Computed values

Ti$_{2}$CaSrO$_{6}$ (#123), in the unit cell of BaCaTi$_{2}$O$_{6}$
functional: DFT (r2SCAN)
calculated smallest direct gap: 2.466 eV

FeSi-type RuSi (#198)
functional: hybrid DFT (HSE06)
remark: doubtful: the step to a band edge, which was taken from another method's bands, may not hold here
calculated smallest direct gap: 0.705 eV
measured: band gap = 0.26 eV (electrical transport)

ordered W$_{0.5}$Mo$_{0.5}$Se$_{2}$ (#187)
functional: hybrid DFT (HSE06)
calculated smallest direct gap: 1.878 eV
measured: W0.5Mo0.5Se2 (alloy, P63/mmc): smallest direct gap = 1.6 eV (80 K, reflectance)

HfOS (#198), (001) biaxial strain, ε = +1.5%
functional: PBE0@PBE
calculated smallest direct gap: 5.495 eV

ZrPbO$_{2}$Se (#123)
functional: DFT (PBEsol)
calculated smallest direct gap: 1.010 eV

SiO$_{2}$ (#180), (10$\bar{1}$0) biaxial strain, ε = +1%
functional: HSE06@PBE
calculated smallest direct gap: 7.652 eV
measured: unstrained SiO2 (P42/mnm): optical gap = 8.75 eV (single crystal, 290 K, optical absorption threshold)

ScHO$_{2}$ (#36)
functional: r²SCAN+D3(BJ)
calculated smallest direct gap: 4.989 eV

CdSc2Se4, sheet, on the lattice of MgSc2Se4
functional: DFT (PBE)
calculated smallest direct gap: 1.422 eV

SnHfSi$_{2}$O$_{8}$ (#119), (110) biaxial strain, ε = +2%
functional: DFT (PBE)
calculated smallest direct gap: 2.532 eV

Cs3RbClI3 (R-3m), +2% biaxial strain in the (10-10) plane, other dimensions held
functional: DFT (PBEsol)
calculated smallest direct gap: 3.601 eV

MgCd3Te4 (Cm), +2.4% biaxial strain in the (010) plane, other dimensions held
functional: DFT (PBEsol)
calculated smallest direct gap: 0.833 eV

pyrochlore La2Ti2O7 (Fd-3m), +1% biaxial strain in the (110) plane
functional: DFT (r2SCAN)
calculated smallest direct gap: 3.224 eV
measured: La2Ti2O7 (P21): optical gap = 4.05 eV (from a Tauc plot, at an unstated temperature, by diffuse reflectance, on a powder)